compound & space group & case & functional & remark & theoretical band gap [eV] & experiment \\
\hline
HfSnO4 & Cmmm & (001) plane strained biaxially by +2% & HSE06 hybrid DFT & - & 3.66 & - \\
Cu3TaP2Cl2 & Fmm2 & at 3 GPa & DFT (PBE) & - & 0.21 & - \\
wurtzite GaP & P63mc & +1.5% biaxial strain in the (0001) plane, other dimensions held & GW (G0W0@PBE) & - & 1.88 & GaP (wurtzite, P63mc): band gap = 2.13 eV (nanostructure, 4 K) \\
Y3ScCu4 & Im-3m & -3% biaxial strain in the (001) plane & DFT-LDA & - & 0.00 & - \\
PbCdSe2 & Cm & - & HSE06@PBE & - & 0.37 & - \\
In2GaAlN4 & P3m1 & (0001) plane strained biaxially by +1%, remaining dimensions unchanged & GW (G0W0@PBEsol) & - & 1.09 & - \\
SnGe2 & C2/m & (001) plane strained biaxially by +3%, remaining dimensions unchanged & PBE+D3 & - & 0.00 & - \\
MgZn2O3 & P3m1 & -4.5% biaxial strain in the (10-10) plane & HSE06@PBE & - & 2.84 & MgZn2O3 (alloy, P63mc): band gap = 3.99 eV (film, optical transmission) \\
monoclinic MnSb2S4 & - & (001) plane strained biaxially by +0.75% & DFT-LDA & - & 0.35 & unstrained MnSb2S4 (phase not stated): band gap = 1.0 eV (600 to 750 K, thermal gap, electrical conductivity) \\
NaInSe2 & R-3m & - & GLLB-SC & - & 2.27 & - \\
sinoite (disilicon dinitride oxide) & - & (001) plane strained biaxially by -2% & HSE06@PBE & - & 7.00 & - \\
VCrCl6 & - & free-standing 2D crystal, -0.5% in-plane uniaxial strain perpendicular to the shortest lattice vector & DFT (PBE) & doubtful: the cells may differ in a second way, such as a distortion that only some of them made, so their differences needn't come from the stated change & 0.16 & - \\